* V3Mo in Cmcm, (001) surface, 6.4 Å film: r2SCAN+D3(BJ) mean density of states in a window of roughly ±0.2 eV centred on E_F 1.145 states/eV per atom
* Li2CrO2F in P-3m1: r2SCAN (remark: not the ground state) maximum site-projected spin moment 2.581 μB
* PtWHf2 in Cmmm, #65: HSE06 mean density of states in a window of roughly ±0.4 eV centred on E_F 0.518 states/eV per atom
* ordered Hf0.25Zr0.75O2 in P-4m2, #115, yttrium-on-zirconium substitution (site 1 of 2), 16.7% Y doping: r2SCAN cell parameter a 3.619 Å, lattice parameter c 10.49 Å, average distance from the dopant site to its 4 nearest neighbors 2.260 Å, ΔV_atom/V_atom 2.127 %
* Mg2CaN2 in P-3m1, #164, bismuth-on-nitrogen substitution, 1 in every 12 substituted: HSE06 calculated maximum gap around the Fermi energy 1.890 eV, calculated ε(lowest unoccupied) − ε(highest occupied) 1.890 eV [experimental value: undoped Mg2CaN2 (trigonal P-3m1): band gap = 3.2 eV (powder, 300 K, diffuse reflectance)]
* Pd5Fe3(110) slab in P4/mmm, #123, d_slab = 9.6 Å: HSE06 work function Φ 4.5 eV
* YRh7 in Fm-3m, neutral Rh vacancy (next to 12 Rh), 32-atom cell: r2SCAN mean density of states in a window of roughly ±0.4 eV centred on E_F 1.010 states/eV per atom
* half-Heusler CoNbGe: r2SCAN calculated band gap 1.3 eV
* Pd2Ge in P31m, Ni substituting for Ge (site 1 of 2), 1 in 9: LDA mean density of states in a window of roughly ±0.4 eV centred on E_F 0.524 states/eV per atom, electron spin polarization in an energy window around E_F -13.34 %, total spin magnetic moment of the cell 0.936 μB, maximum site-projected spin moment 0.537 μB
* AgCa2 in I4/mcm, #140, neutral calcium monovacancy, periodic cell with 24 atoms: r2SCAN mean density of states in a window of roughly ±0.4 eV centred on E_F 0.717 states/eV per atom
* Fe2Ga in P21/m: PBEsol (remark: doubtful: it relaxed to a cell whose proportions differ from the given one's by over 8%) mean density of states in a window of roughly ±0.4 eV centred on E_F 0.772 states/eV per atom, electron spin polarization in an energy window around E_F -39.51 %, maximum site-projected spin moment 2.341 μB
* hexagonal InYO3 in P6_3cm, #185, lanthanum-on-yttrium substitution (site 2 of 2), 1 in every 6 substituted: r2SCAN energy of substitution 0.5 eV
* B8 AlP(11-20) slab, d_slab = 8.9 Å: HSE06 calculated band gap 0.0 eV [experimental value: bulk AlP (cubic, F-43m): band gap = 2.42 eV]
* stannite SnCoCu2Se4, lead-on-copper substitution, 1 in every 8 substituted: PBEsol+SOC (remark: doubtful) total spin magnetic moment of the cell 0.003 μB, maximum site-projected spin moment 1.923 μB, maximum absolute local orbital moment 0.199 μB
* ordered Sn0.2Ge0.8S0.4Se0.6 in R3m, #160, neutral germanium monovacancy (site 1 of 4), periodic cell with 40 atoms: PBEsol mean outward relaxation of the nearest neighbours around the defect 0.039 Å, maximum displacement of a host atom from its unrelaxed position 0.366 Å
* Nb3Cr in C2/m: PBEsol mean density of states in a window of roughly ±0.4 eV centred on E_F 1.116 states/eV per atom, G_Hill 31.47 GPa, E_VRH 89.60 GPa, polycrystalline Poisson's ratio ν (Hill average) 0.424, longitudinal sound speed in the polycrystalline material 5.261 km/s, transverse elastic wave velocity in the polycrystal 1.913 km/s
* CsIn3 in F222, Pb substituting for In (6-fold site), 1 in 18: AM05 (remark: doubtful: it includes the strain energy of another functional's geometry) energy of substitution 0.3 eV
* double perovskite BiNaCs2Cl6, neutral cesium monovacancy, periodic cell with 30 atoms: r2SCANh calculated maximum gap around the Fermi energy 4.320 eV, calculated ε(lowest unoccupied) − ε(highest occupied) 0.000 eV, total spin magnetic moment of the cell 1 μB, maximum site-projected spin moment 0.074 μB [experimental value: undoped BiNaCs2Cl6 (Fm-3m): optical gap = 3.1 eV (powder, diffuse reflectance)]
* SnAsTe3 in R3m, #160, isolated sheet, 1L: HSE06 calculated band gap 0.0 eV
* Ti4HfC2N3 in C2/m, #12, neutral nitrogen monovacancy (next to 1 Hf and 5 Ti), periodic cell with 30 atoms: PBEsol mean density of states in a window of roughly ±0.4 eV centred on E_F 0.328 states/eV per atom
* V2MoB4 in Immm: HSE06 calculated band gap 0.0 eV
* Ba2Se3 in Cmc21, neutral Se interstitial, 30-atom cell, Se-rich: PBEsol+D3(BJ) (remark: doubtful: it includes the strain energy of another functional's geometry) formation energy E_f -0.6 eV
* MgAg3Ga3, (10-11) film, about 13 Å thick (on the ordered crystal's own axes), with Zn for the outermost Ag: WC work function Φ 4.0 eV
* ordered Na0.75Li0.25AuBr2 in R-3m, #166: PBEsol formation energy referenced to the R-3m phases of LiAuBr2 and NaAuBr2 5.331 meV/atom
* NbZrCGe in P-3m1, #164: SCAN+rVV10 calculated band gap 0.0 eV
* YB2C in Pbam: PET-OMat-S (machine-learned potential) G_Hill 141.4 GPa, E_VRH 334.1 GPa, polycrystalline Poisson's ratio ν (Hill average) 0.182, longitudinal sound speed in the polycrystalline material 8.752 km/s, transverse elastic wave velocity in the polycrystal 5.459 km/s, Debye temperature Θ_D from the average sound velocity 812.1 K
* CuAuYSi2(100) slab in I-4m2, #119, d_slab = 6.1 Å: PET-OMAD-S (machine-learned potential) surface energy γ 1.5 J/m^2
* Zr3NiCu2Al3 in P-62m, (10-10) surface, 16.9 Å film: HSE06 (remark: doubtful: it includes the strain energy of another functional's geometry) surface energy γ 2.1 J/m^2
* CrB-type PtNd: PBEsol total magnetic moment per atom 1.7 μB/atom
* Ga2Sc2GeO8 in C2/m, #12, neutral interstitial scandium, periodic cell with 26 atoms: GW (G₀W₀@HSE06) calculated ε(lowest unoccupied) − ε(highest occupied) 1.840 eV
* Ni2CoMo(100) slab in I4/mmm, #139, d_slab = 5.2 Å: EAM (force field) surface energy γ 1.9 J/m^2
* zinc-blende InSb, tantalum-on-indium substitution, 1 in every 16 substituted: TM (remark: doubtful: it includes the strain energy of another functional's geometry) energy of substitution 2.7 eV